{"formula": "tetragonal Fe3Ta2Hf", "sg": "P4/mmm, No. 123", "xc": "DFT-PBEsol", "remark": "without LO-TO splitting", "highest Γ-point phonon frequency [cm-1]": 212}
{"formula": "D019 SnV3", "xc": "DFT (LDA)", "mean atomic volume [Å³ per atom]": 14.6, "experiment": "volume 15.99 Å³/atom (diffraction)"}
{"formula": "monoclinic IrPd3Te6", "sg": "Cm, No. 8", "xc": "DFT-PBEsol", "remark": "doubtful", "enthalpy of formation [eV/atom]": -0.26}
{"formula": "tetragonal AgPdSrAsSb", "sg": "P4/nmm, No. 129", "xc": "DFT-PBEsol", "density of electronic states g(E) within roughly 0.2 eV on either side of the Fermi level [states/eV per atom]": 0.392}